Calculated properties

## Pr2CdTiO6 in Fm-3m
HSE results
calculated energy gap: 0.0 eV

## LiGeTaO$_{5}$ in C2/c, +2.4% axial strain in the [010] direction
HSE06@PBE results
calculated energy gap: 5.8 eV

## VSSe, isolated sheet
RPBE results
calculated energy gap: 0.0 eV

## Mg4STe3 in P-4m2, -0.75% biaxial strain in the (001) plane
GGA-PBE results
calculated energy gap: 2.1 eV

## Zr$_{2}$TiTaSi$_{8}$ in P2
GGA-PBE results
calculated energy gap: 0.0 eV

## CoRhAl$_{2}$ in P4/mmm, at the lattice parameters of RuRhAl$_{2}$
DFT-LDA results
calculated energy gap: 0.0 eV

## GaB$_{3}$As$_{4}$ in R3m
GGA-PBE results
calculated energy gap: 0.0 eV

## TiAu in Pm-3m, on the lattice of TiFe
GGA-PBE results
calculated energy gap: 0.0 eV

## TiO2 in P42/nmc
GW (G0W0 from LDA) results
calculated energy gap: 3.8 eV
measured: TiO2 (anatase, I41/amd): band gap 3.2 eV

## GaAlAs2 in P3m1
HSE06@PBE results
calculated energy gap: 1.6 eV

## Sc$_{2}$InAl$_{3}$Cd$_{3}$O$_{12}$ in Cm
LAK results
calculated energy gap: 2.5 eV

## ordered Sc$_{0.5}$Al$_{0.5}$N in C2/m, +1.6% equibiaxial strain in (010), other strain components zero
vdW-DF-cx results
calculated energy gap: 0.8 eV

## MgVPCl in P4/mmm, ε$_{biax}$ = -0.75% in the (001) plane
GGA-PBEsol results
calculated energy gap: 0.0 eV

## Ga2InN3 in P-3m1
GW (G0W0 from PBE) results
calculated energy gap: 0.9 eV

## Sn$_{2}$HfSiO$_{8}$ in C2
GGA-PBE results
calculated energy gap: 3.1 eV

## KInP$_{2}$S$_{7}$ in C2, ε$_{biax}$ = +3% in the (010) plane
MS2 results
calculated energy gap: 2.5 eV

## GaBAsP in R3m, +0.75% axial strain in the [1$\bar{1}$00] direction
rev-vdW-DF2 results
calculated energy gap: 0.7 eV

## LaLuTaNbO8 in P2, -1% biaxial strain in the (010) plane
PBE0@PBE results
calculated energy gap: 6.2 eV

## wurtzite gallium antimonide in P6$_{3}$mc, at p = 2 GPa
GW (G0W0 from PBEsol) results
calculated energy gap: 0.7 eV
measured: GaSb (P63mc): band gap 0.84 eV (nanostructure, monochromated valence EELS onset)

## ordered Ga$_{0.5}$Al$_{0.5}$N in P3m1, ε$_{biax}$ = -1.6% in the (10$\bar{1}$0) plane
DFT-LDA results
calculated energy gap: 2.7 eV

## Mg$_{3}$Zn$_{3}$S$_{5}$Se in P3m1, -1.5% axial strain in the [11$\bar{2}$0] direction
HSE06@PBE results
calculated energy gap: 2.8 eV

## InAlB2Sb4 in Cm, -3% biaxial strain in the (001) plane
DFT-LDA results
calculated energy gap: 0.0 eV

## Sr$_{2}$ScBiO$_{6}$ in P4/mmm
DFT-LDA results
calculated energy gap: 0.0 eV

## Al$_{2}$Cu in P$\bar{3}$m1, +1% axial strain in the [1$\bar{1}$00] direction
revPBE results
calculated energy gap: 0.0 eV
measured: unstrained Al2Cu (Al2Cu type, I4/mcm): band gap 0 eV (a metal, no gap)

## ordered In$_{0.75}$Al$_{0.25}$As in Cm, applied [001]–[010] shear of +2.25%
WC results
calculated energy gap: 0.2 eV

## cubic perovskite BaFeO$_{3}$, ε$_{biax}$ = +0.5% in the (001) plane
GGA-PBEsol results
calculated energy gap: 0.0 eV

## KAuS$_{5}$ in Ibam, applied [010]–[001] shear of +3.6%
HSE06@PBE results
calculated energy gap: 2.6 eV

## InAlB$_{2}$N$_{4}$ in P3m1
GW (G0W0 from PBE) results
calculated energy gap: 1.8 eV

## Ca3AsBr3 in Pm-3m
r²SCAN results
calculated energy gap: 2.0 eV

## ScTaCl$_{8}$ in P2
PBE+D3(BJ) results
calculated energy gap: 2.0 eV

## Pt$_{2}$Ge$_{3}$ in Pnma, +2.4% axial strain in the [001] direction
WC results
calculated energy gap: 0.0 eV

## delafossite LaCuO2 in R-3m, +1.5% biaxial strain in the (0001) plane
HSE06+D3(BJ) results
calculated energy gap: 3.8 eV